PET-MAD (a learned potential that was trained on r2SCAN), at its own relaxed structure and not DFT's run on alpha-KHF2 (space group I4/mcm) finished: average volume per atom = 13.3 Å³/atom [measured: volume = 13.68 Å³/atom (diffraction)]
PET-OMat (a learned potential that was trained on PBE), at its own relaxed structure and not DFT's run on InI (space group Cmcm) finished: average volume per atom = 39.1 Å³/atom [measured: volume = 37.20 Å³/atom (diffraction)]
MS2 run on langbeinite-type Tl2Cd2S3O12 finished: average volume per atom = 14.8 Å³/atom [measured: volume = 14.69 Å³/atom (diffraction)]
OFR2 run on o-Fe7C3 (space group Pnma) finished: average volume per atom = 8.9 Å³/atom [measured: volume = 9.31 Å³/atom (diffraction)]